DFT results

PET-OMat-S (machine-learned potential) run on C₂SiTi in P6₃mc (remark: without LO-TO splitting) finished: top zone-centre optical mode = 780 cm⁻¹
GFN1-xTB (tight binding) run on ordered Ge₀.₇₅Si₀.₂₅ in P6₃mc, shear strain of +1.5% between the [0001] and [11̄00] directions (remark: without LO-TO splitting) finished: top zone-centre optical mode = 324 cm⁻¹
DFT (PBEsol) run on Cu₂GaO₄Sc in P3̄m1 (remark: without LO-TO splitting) finished: top zone-centre optical mode = 744 cm⁻¹
DFT (PBEsol) run on CoRh in P3m1 (remark: without LO-TO splitting) finished: top zone-centre optical mode = 295 cm⁻¹
PET-OMat-S (machine-learned potential) run on ordered ZnGe₀.₅Si₀.₅N₂ in Pc (remark: without LO-TO splitting) finished: top zone-centre optical mode = 839 cm⁻¹
DFT-LDA run on alpha-quartz silica, biaxially strained by +2.25% in the (0001) plane (remark: without LO-TO splitting) finished: top zone-centre optical mode = 1109 cm⁻¹; vs experimental value: unstrained SiO2 (P3221): highest zone-centre phonon = 1157 cm⁻¹ (1.5 K, infrared reflectivity fit)
MACE-MPA-0 (machine-learned potential) run on Mg2Co3Fe3C2 in P-4m2 (remark: without LO-TO splitting) finished: top zone-centre optical mode = 547 cm⁻¹
PET-OMat-S+D3(BJ) (machine-learned potential) run on ordered Sc₀.₅In₀.₅N in R3̄m, biaxially strained by -0.75% in the (0001) plane (remark: without LO-TO splitting) finished: top zone-centre optical mode = 578 cm⁻¹
WC run on tin antimonide in P4/mmm, uniaxial [110] strain of +1.5% (remark: without LO-TO splitting) finished: top zone-centre optical mode = 120 cm⁻¹
r2SCAN meta-GGA run on ordered Zr₀.₅Ti₀.₅S₂ in P2/c (remark: without LO-TO splitting) finished: top zone-centre optical mode = 408 cm⁻¹
MACE-MPA-0 (machine-learned potential) run on Au₂In₂SbSn in P4̄m2 (remark: without LO-TO splitting) finished: top zone-centre optical mode = 126 cm⁻¹
MACE-MPA-0 (machine-learned potential) run on KRbAu2 in Fm-3m, -2.4% biaxial strain in the (001) plane (remark: without LO-TO splitting) finished: top zone-centre optical mode = 102 cm⁻¹
DFT-LDA run on tin disulfide, 2D sheet, biaxially strained in plane by +4.5% (remark: without LO-TO splitting) finished: top zone-centre optical mode = 329 cm⁻¹
DFT (PBEsol) run on ordered Cd₀.₂₅Zn₀.₇₅S₀.₂₅Se₀.₇₅ in R3m (remark: without LO-TO splitting) finished: top zone-centre optical mode = 281 cm⁻¹
PET-OMat-S (machine-learned potential) run on YGa2AlN4 in Pm (remark: without LO-TO splitting) finished: top zone-centre optical mode = 760 cm⁻¹
PET-OMat-S (machine-learned potential) run on MoO₉Re₂ in Cmmm (remark: without LO-TO splitting) finished: top zone-centre optical mode = 764 cm⁻¹
PBE+D3(BJ) run on sulphotsumoite (Bi₃STe₂), biaxially strained by -1.6% in the (0001) plane (remark: without LO-TO splitting) finished: top zone-centre optical mode = 217 cm⁻¹
MACE-MPA-0 (machine-learned potential) run on LiPtSi in F4̄3m, (001) in-plane biaxial strain of +3%, no out-of-plane cell relaxation (remark: without LO-TO splitting) finished: top zone-centre optical mode = 396 cm⁻¹
MACE-MPA-0 (machine-learned potential) run on 2H-CuInO2 in P63/mmc (remark: without LO-TO splitting) finished: top zone-centre optical mode = 638 cm⁻¹; vs experimental value: CuInO2 (3-layer polytype, R-3m): highest zone-centre phonon = 678 cm⁻¹ (powder, Raman)
DFT (PBE) run on AlMg₆NZn₂ in P4/mmm (remark: without LO-TO splitting) finished: top zone-centre optical mode = 659 cm⁻¹
DFT (PBE) run on tantalum phosphide in I4₁md, uniaxial [100] strain of -4.5% (remark: without LO-TO splitting) finished: top zone-centre optical mode = 407 cm⁻¹; vs experimental value: unstrained TaP (non-centrosymmetric body-centred tetragonal (NbAs type), I41md): highest zone-centre phonon = 410.9 cm⁻¹ (single crystal, 300 K, polarized micro-Raman)
GFN1-xTB (tight binding) run on ordered Si₀.₅Sn₀.₅ in Fmmm, (010) in-plane biaxial strain of -3.6%, no out-of-plane cell relaxation (remark: doubtful: it relaxed to a cell whose proportions differ from the given one's by over 8%; without LO-TO splitting) finished: top zone-centre optical mode = 591 cm⁻¹
SevenNet-0 (machine-learned potential) run on BGeLiO₄ in I4̄, biaxially strained by +2.4% in the (001) plane (remark: without LO-TO splitting) finished: top zone-centre optical mode = 860 cm⁻¹
MACE-MPA-0 (machine-learned potential) run on CuZn₄ in C2/m (remark: without LO-TO splitting) finished: top zone-centre optical mode = 182 cm⁻¹